Computed values

Ag2KCsO4 (C2), (001)-plane biaxial strain: -2% by r2SCAN+D3(BJ) -> static dielectric constant 7
L10 CuAu (P4/mmm) by HSE12 -> lowest optical phonon at the zone centre (negative if imaginary) 129.0 cm⁻¹
InAl2GaAs2Sb2 (Pm), +1.5% biaxial strain in the (010) plane, other dimensions held by DFT (PBEsol) -> energy relative to the unstrained cell 4.896 meV/atom, mean in-plane stress, positive in tension 1.867 GPa
Al4AgTi5 (P4/mmm) by DFT-LDA -> formation energy -0.4 eV per atom
BiAuSr (F-43m) by DFT (r2SCAN) -> lattice constant a 7.135 Å, density 9.024 g/cm³, mean distance to the nearest neighbour 3.090 Å, mean distance from Bi to its 4 nearest neighbours 3.090 Å
InGdO3 (R-3c) by hybrid DFT (HSE06) -> electron effective mass 0.39 electron masses
AgK2As (Cmcm) by r2SCAN+SOC -> volume 30 Å³ per atom; vs experiment: AgK2As (C2221): volume = 29.86 Å³/atom (diffraction)
HgSe (P42/mnm), fixed HgS cell by hybrid DFT (HSE06) -> calculated band gap 0.2 eV; vs experiment: unstrained HgSe (F-43m): band gap = 0.0 eV (zero-gap material)
Al3MgBa (I-4m2), uniaxial ε_[100] = +2%, ε⊥ = 0 by hybrid DFT (HSE06) -> calculated band gap 0.0 eV
Al2ScN3 (Imm2) by DFT (PBEsol) (remark: without LO-TO splitting) -> highest zone-center phonon 673 cm⁻¹
Ag3K2RbSb2 (R-3m) by r2SCAN+D3(BJ)-ATM (remark: doubtful: it includes the strain energy of another functional's geometry) -> formation energy -0.4 eV per atom
Cu3Ni4 (R3) by DFT (PBEsol) -> magnetic moment 0.2 μB per atom
ordered Ba0.5Sr0.5Te (P4/mmm) by DFT (r2SCAN) -> volume 41 Å³ per atom
Cd5MgS2Te4 (P3m1) by DFT (PBEsol) -> lowest optical phonon at the zone centre (negative if imaginary) 19.05 cm⁻¹, mean lattice thermal conductivity at 300 K 2.780 W/(m K), lattice thermal conductivity across the c axis at 300 K 3.120 W/(m K), mean lattice thermal conductivity at 300 K with a single isotope of each element 2.812 W/(m K)
Zn3CdMgS5 (R3m), (0001)-plane biaxial strain: -1% by r2SCAN+D4 -> volume 21 Å³ per atom
AgSrSi3 (I4mm) by DFT (PBEsol) (remark: without LO-TO splitting) -> highest zone-center phonon 354 cm⁻¹
Y6Co4NiPd (I4/mmm), -2.4% uniaxial strain along [100] by HISS -> magnetic moment 0.2 μB per atom
gahnite (Al2ZnO4), -1.5% strain applied along the [110] axis by PET-OMAD-S (machine-learned potential) -> energy relative to the unstrained cell 1.913 meV/atom, uniaxial stress, positive in tension -4.240 GPa
CrB-type VB, -1.6% strain applied along the [010] axis by LAK -> volume 9 Å³ per atom; vs experiment: unstrained VB (Cmcm): volume = 9.16 Å³/atom (295 K, diffraction)
FeAgNi (I4mm), on the lattice of FeRhNi by PBEsol+SOC -> density of states within about 0.2 eV of the Fermi level 0.890 states/eV per atom, largest spin moment on one atom 2.549 μB, largest orbital moment on one atom, in size 0.063 μB
CuIn5 (P-3m1) by DFT (r2SCAN) -> volume 24 Å³ per atom
V2Mg3O8 (Cmce), +2.4% strain applied along the [001] axis by DFT (r2SCAN) -> volume 11 Å³ per atom
BaSeO3 (P21/m) by MGGAC -> calculated band gap 4.6 eV
GaPdRuHf (I-4m2) by PET-OMat-S (machine-learned potential) -> lowest optical phonon at the zone centre (negative if imaginary) 123.3 cm⁻¹